1. Ba2 Te4 Zr1 [#139]: GGA-PBEsol a-axis length 5.504 angstrom, c lattice constant 17.29 angstrom, mass per unit volume 5.557 g/cm^3, average distance from each atom to its closest neighbor 2.966 angstrom, shortest Zr–neighbor distance in the first coordination shell 2.752 angstrom, distance from zirconium to the furthest atom in its first coordination sphere 2.902 angstrom
2. Au2 Cu1 Sn1 [#156], pressurized to 8 GPa: r²SCAN a-axis length 3.018 angstrom, c lattice constant 25.94 angstrom, mass per unit volume 14.02 g/cm^3, average distance from each atom to its closest neighbor 2.687 angstrom, mean first-shell distance at the Au site 2.881 angstrom
3. Ta4Ti3C7 [Cm], -2% biaxial strain in the (001) plane: GGA-PBEsol a-axis length 13.24 angstrom, b-axis length 3.045 angstrom, c lattice constant 7.662 angstrom, mass per unit volume 10.99 g/cm^3, average distance from each atom to its closest neighbor 2.133 angstrom, shortest C–neighbor distance in the first coordination shell 2.100 angstrom
4. AgCuAl2 [R3m], -2% biaxial strain in the (11-20) plane: GGA-PBE a-axis length 2.861 angstrom, c lattice constant 25.42 angstrom, mass per unit volume 6.097 g/cm^3, average distance from each atom to its closest neighbor 2.614 angstrom, shortest Cu–neighbor distance in the first coordination shell 2.509 angstrom, distance from copper to the furthest atom in its first coordination sphere 2.958 angstrom
5. Cd4 Mg1 Se5 [#119]: GGA-PBEsol a-axis length 4.294 angstrom, c lattice constant 30.16 angstrom, mass per unit volume 5.189 g/cm^3, average distance from each atom to its closest neighbor 2.617 angstrom, shortest Cd–neighbor distance in the first coordination shell 2.635 angstrom, distance from cadmium to the furthest atom in its first coordination sphere 2.639 angstrom
6. B2 Fe8 Sm1 Y1 [#191]: GGA-PBE a-axis length 5.084 angstrom, c lattice constant 7.041 angstrom
7. Nb1 Rh1 [#51]: r²SCAN a-axis length 4.578 angstrom, b-axis length 2.811 angstrom, c lattice constant 4.888 angstrom, mass per unit volume 10.34 g/cm^3, average distance from each atom to its closest neighbor 2.741 angstrom, shortest Nb–neighbor distance in the first coordination shell 2.741 angstrom [expt.: a = 4.51, b = 2.813, c = 4.808 Å (diffraction, on the paper's own axes)]
8. Ge1 O8 Zr3 [#121]: GGA-PBE a-axis length 5.043 angstrom, c lattice constant 10.57 angstrom, mass per unit volume 5.859 g/cm^3, average distance from each atom to its closest neighbor 1.959 angstrom, shortest Zr–neighbor distance in the first coordination shell 2.055 angstrom, distance from zirconium to the furthest atom in its first coordination sphere 2.239 angstrom [expt.: a = 5.005, c = 10.452 Å (diffraction)]
9. Ge1 Pt2 Si1 [#31], under biaxial strain of +1% in the (010) plane: GGA-PBEsol a-axis length 3.663 angstrom, b-axis length 5.647 angstrom, c lattice constant 6.061 angstrom, mass per unit volume 13.01 g/cm^3, average distance from each atom to its closest neighbor 2.454 angstrom, shortest Pt–neighbor distance in the first coordination shell 2.417 angstrom
10. In3 S1 Se2 [#8], under biaxial strain of +3% in the (001) plane: PBE+D3(BJ) a-axis length 21.30 angstrom, b-axis length 4.106 angstrom, c lattice constant 8.375 angstrom, mass per unit volume 5.052 g/cm^3, average distance from each atom to its closest neighbor 2.627 angstrom, shortest In–neighbor distance in the first coordination shell 2.567 angstrom
11. Ge1 Si7 [#215]: r²SCAN a-axis length 5.465 angstrom, mass per unit volume 2.739 g/cm^3, average distance from each atom to its closest neighbor 2.362 angstrom
12. Ge4 Ni1 Pd2 Pt1 [#6], under biaxial strain of +0.5% in the (001) plane: GGA-PBE a-axis length 5.722 angstrom, b-axis length 3.649 angstrom, c lattice constant 6.145 angstrom, mass per unit volume 9.801 g/cm^3, average distance from each atom to its closest neighbor 2.471 angstrom, shortest Pd–neighbor distance in the first coordination shell 2.442 angstrom